With DFT-LDA, we obtain for ordered In0.5Ga0.5Se0.5Te0.5 [R3m, rhombohedral] ((0001) in-plane biaxial strain of -3%, no out-of-plane cell relaxation) a lowest Γ-point phonon frequency excluding acoustic modes (imaginary reported as negative) of 41.82 cm⁻¹.

With PW91, we obtain for HfWCrN3 [P3m1, trigonal] (remark: not the ground state; doubtful: it includes the strain energy of another functional's geometry) a formation energy of -0.65 eV per atom.

With r2SCAN meta-GGA, we obtain for Cd2MgTe3 [Cmc2_1, orthorhombic] a volume per atom of 34.8 Å^3/atom.

Calculations on titanium mononitride (+1.6% (111) biaxial strain) with DFT-LDA yield a DOS near E_F (about ±0.2 eV) of 0.418 states/eV per atom and an average electron speed at the Fermi level of 7.031 10⁵ m/s.

Calculations on ordered In0.6Al0.4P0.6As0.4 [Cm, monoclinic] with PET-OMat-S (machine-learned potential) yield a volume per atom of 25.1 Å^3/atom.

With rev-vdW-DF2, we obtain for TiTa [Cmmm] a volume per atom of 17.4 Å^3/atom.

Calculations on PtSnS4 [P-3m1, trigonal] with r2SCAN+rVV10 yield a second-order elastic constant C33 of 27.17 GPa, a second-order elastic constant C44 of 12.21 GPa and a VRH Poisson's ratio of 0.237.

With MACE-MPA-0 (machine-learned potential), we obtain for MnLaSi2 [P4/mmm, tetragonal] a volume per atom of 17.1 Å^3/atom. In experiments on MnLaSi2 (Cmcm), the volume is 18.86 Å³/atom (293 K, diffraction).

With PET-OMAD-S (machine-learned potential), we obtain for ScYSi2O7 [C2, monoclinic] (+1.6% (100) biaxial strain) a strain energy per atom of 3.782 meV per atom and an average in-plane stress (σ_xx + σ_yy)/2 (tensile > 0) of 3.102 GPa.

With DFT-LDA, we obtain for AlCoTa [Cmmm, orthorhombic] (remark: doubtful: it includes the strain energy of another functional's geometry) a formation energy of -0.23 eV per atom.

With DFT (PBE), we obtain for Ge2Sb2S5 [P-3m1, trigonal] a CBM effective mass of 0.22 m_0.

Calculations on shandite (Pb2Ni3S2) (+2% (0001) biaxial strain) with AM05+U yield a strain energy per atom of 3.928 meV per atom and an average in-plane stress (σ_xx + σ_yy)/2 (tensile > 0) of 2.168 GPa.